Calculated properties

HSE06+D3 run on C30H18 in P2_1/c, at p = 4 GPa finished: calculated electronic band gap = 2.91 eV
vdW-DF-C09 run on NiCo3Ta2Si6 in R3m, at p = 3 GPa finished: density of states within about 0.4 eV of the Fermi energy = 0.349 states/eV per atom
r²SCAN run on Ag3PTe2S2 in Pc finished: directionally averaged hole effective mass (harmonic mean) = 0.678 mₑ
r²SCAN run on Ga2In2AsSb3 in R-3m finished: formation energy per atom = -0.02 eV per atom
GGA-PBEsol run on K3NaAg2SbBi in Imm2 finished: formation energy per atom = -0.32 eV per atom
HLE16 run on AlAsO4 in C2221 finished: directionally averaged hole effective mass (harmonic mean) = 3.259 mₑ
HSE run on CsCl-type AlRh, (001) in-plane biaxial strain of +0.75% finished: density of states within about 0.2 eV of the Fermi energy = 0.174 states/eV per atom, ⟨vF⟩ = 8.239 10⁵ m/s
CAM-B3LYP run on hexagonal delafossite CuScO2, shear strain of +1.5% between the [11-20] and [1-100] directions finished: calculated electronic band gap = 6.88 eV [experiment: unstrained CuScO2 (phase not stated): optical gap 3.3 eV]
DFT-LDA run on ZrHfO4 in Pm (remark: doubtful) finished: directionally averaged hole effective mass (harmonic mean) = 2.016 mₑ
HSE run on Sn2BaRb2Se4 in C2/m finished: calculated electronic band gap = 1.15 eV
r²SCAN run on MnO in P6_3mc, lattice fixed to that of CdO finished: optical reflectance for 589 nm light = 9.971 %, real refractive index (589 nm) = 1.868, 589 nm extinction coefficient = 0.272, real refractive index (193 nm) = 2.081, 193 nm extinction coefficient = 1.545 [experiment: unstrained MnO (manganosite, Fm-3m): refractive index 2.16 (at 589 nm)]
BEEF-vdW run on Pb12SnSi in R3m finished: density of states within about 0.4 eV of the Fermi energy = 0.306 states/eV per atom
HSE run on Ta5Mn4Co in P4/mmm finished: magnetic moment per atom = 0.19 μ_B/atom
HSE run on ramsdellite TiO2, (100) in-plane biaxial strain of +1% finished: cell volume per atom = 11.5 A^3/atom [experiment: unstrained TiO2 (Pnma): volume 11.43 Å³/atom (diffraction)]
GGA-PBEsol run on Zn4Li10O9 in P4_2/nmc finished: directionally averaged hole effective mass (harmonic mean) = 1.891 mₑ
r²SCAN run on Zn3Pt2Ce in P6/mmm, under biaxial strain of -3% in the (0001) plane, other dimensions fixed finished: magnetic moment per atom = 0.13 μ_B/atom
GGA-PBEsol run on Y3Ir3Sn in Cmcm finished: elastic Debye temperature θD = 218.9 K
GGA-PBEsol run on Pb3Sn2Si3 in Amm2, (001) in-plane biaxial strain of +1.5% finished: cell volume per atom = 31.3 A^3/atom
DFT-LDA run on VMgF5 in C2/c, lattice fixed to that of MgInF5 finished: magnetic moment per atom = 0.29 μ_B/atom
r²SCAN run on RbCl2 in I4/mmm, (110) in-plane biaxial strain of -1.5% finished: electron effective mass m* = 1.46 mₑ
vdW-DF-cx run on C16H14IN3O2 in P1 (remark: doubtful) finished: electron effective mass m* = 7.78 mₑ
PET-MAD-S 1.6 (machine-learned potential) run on TiLi2F6 in P4_2/mnm, (100) in-plane biaxial strain of +2.4% finished: E(ε) − E(0) = 3.773 meV/atom, mean in-plane normal stress in the tension-positive convention = 2.273 GPa
HSE run on bcc Ag finished: cell volume per atom = 17.9 A^3/atom [experiment: Ag (Fm-3m): volume 17.05 Å³/atom (293 K, diffraction)]
vdW-DF-cx run on In2O3 in Cmc2_1, (001) in-plane biaxial strain of +3% finished: calculated electronic band gap = 1.00 eV [experiment: unstrained In2O3 (bixbyite): band gap 2.7 eV (approximate, at zone centre, ARPES)]
Stillinger-Weber (force field) run on CdHgS2 in Pna21, +0.75% biaxial strain in the (001) plane finished: E(ε) − E(0) = 1.097 meV/atom, mean in-plane normal stress in the tension-positive convention = 0.929 GPa
GGA-PBEsol run on O3-CoNaO2 in R-3m, uniaxially strained by -1% along [1-100] finished: wavenumber of the lowest-lying optical phonon at the Brillouin zone centre (negative if imaginary) = 199.1 cm^-1
PBEsol+DMFT run on Cr3MnTe4 in P-42m finished: calculated electronic band gap = 0.00 eV
SCAN+rVV10 run on NiCs4O4 in C2/m finished: maximum spin magnetic moment on a single atom = 0.951 Bohr magnetons
GGA-PBEsol run on AuNiBa4 in C2/m (remark: without LO-TO splitting) finished: top zone-centre optical mode = 112 cm^-1
DFT-LDA run on Al2Au2Ba in P4/nmm, at p = 0.5 GPa finished: optical reflectance for 589 nm light = 66.28 %, real refractive index (589 nm) = 1.872, 589 nm extinction coefficient = 3.736, real refractive index (193 nm) = 0.947, 193 nm extinction coefficient = 1.640
HSE run on NiRu2W in P4/mmm finished: density of states within about 0.2 eV of the Fermi energy = 0.320 states/eV per atom, ⟨vF⟩ = 7.615 10⁵ m/s
MACE-MPA-0 (machine-learned potential) run on TaC in P-62m, -3% biaxial strain in the (10-10) plane, other dimensions held finished: E(ε) − E(0) = 47.48 meV/atom, mean in-plane normal stress in the tension-positive convention = -22.36 GPa